Calculated properties

| crystal | symmetry | case | functional | remark | result | lab value |
|---|---|---|---|---|---|---|
| In2S3 | C2/m | - | DFT-r2SCAN | - | lowest zone-center optical phonon frequency (negative if imaginary) 43.48 1/cm; mean phonon thermal conductivity κph at a temperature of 300 K 1.115 W/m-K; lattice thermal conductivity (κxx + κyy + κzz)/3 at 300 K with one isotope per element 1.116 W/m-K | - |
| ZrSn5N8 | R-3m | - | DFT-PBEsol | - | C13 104.4 GPa; C33 311.4 GPa; C44 82.20 GPa; ν_VRH 0.282; longitudinal wave speed cL in a polycrystal 6.516 km s⁻¹; isotropic aggregate VS 3.590 km s⁻¹ | - |
| TaTi2N3 | Amm2 | - | DFT-PBEsol | - | DOS within ~0.2 eV of EF 0.691 states/eV per atom; shear modulus (VRH average) 188.0 GPa; polycrystalline Young's modulus (Hill) 465.8 GPa; intraband plasma frequency ωp (isotropic average) 3.765 eV; direction-averaged resistivity scaling figure of merit (ρ0λ) 10.72 10⁻¹⁶ Ω m²; ν_VRH 0.239 | - |
| alpha-Sn | Fd-3m | +1.2% (001) biaxial strain | r²SCAN+rVV10 | - | DOS within ~0.2 eV of EF 0.034 states/eV per atom; strain energy per atom 1.951 meV per atom; mean biaxial stress (tension positive) 0.789 GPa | - |
| ilmenite-type ZnSiO3 | - | - | r²SCAN-L | - | heat of formation -2.24 eV atom⁻¹ | ZnSiO3 (phase not stated): formation enthalpy -294.6 kcal/mol, or -2.555 eV/atom (298 K) |
| Zn2SiO4 | P-3m1 | - | PET-OMAD-S (machine-learned potential) | - | C44 50.04 GPa; ν_VRH 0.397; longitudinal wave speed cL in a polycrystal 5.974 km s⁻¹; isotropic aggregate VS 2.465 km s⁻¹; θD from the mean sound velocity 377.7 K | Zn2SiO4 (willemite, R-3): Debye temperature 815 K (298 K, calorimetric, effective value from heat capacity at room temperature) |
| LiInO2 | I-42d | - | DFT (LDA) | - | direction-averaged hole mass mh (harmonic mean) 0.822 m0 | - |
| Ni3Zn3Ge | R-3m | - | HISS | doubtful | DOS within ~0.2 eV of EF 0.290 states/eV per atom | - |
| Ag2SnPbBr6 | Cm | +2% biaxial strain in the (001) plane, other dimensions held | SevenNet-0 (machine-learned potential) | - | strain energy per atom 3.230 meV per atom; mean biaxial stress (tension positive) 0.322 GPa | - |
| LiHfPtIn | F-43m | - | PET-OMAD-S (machine-learned potential) | - | bulk modulus 134 GPa | - |
| Ir | I4/mmm | - | DFT-HSE06 | - | volume 14.6 Å3/atom | Ir (Fm-3m): volume 14.15 Å³/atom (diffraction) |
| ordered Ga0.4Al0.6Bi | I-4m2 | - | DFT-HSE06 | - | volume 32.1 Å3/atom | - |
| LaTaSbO | P4/nmm | - | DFT-r2SCAN | - | heat of formation -1.88 eV atom⁻¹ | - |
| ordered Cd0.75Zn0.25Se | Amm2 | shear strain of +1.2% between the [010] and [100] directions | Stillinger-Weber (force field) | - | lowest zone-center optical phonon frequency (negative if imaginary) 73.39 1/cm | - |
| Mg3Cd2HgS6 | P3m1 | - | DFT-PBEsol | without LO-TO splitting | highest phonon wavenumber at q = 0 (without LO–TO splitting) 382 1/cm | - |
| TaWS2Se2 | P3m1 | +3% (0001) biaxial strain | r²SCAN+D3(BJ) | - | lowest zone-center optical phonon frequency (negative if imaginary) 20.10 1/cm | - |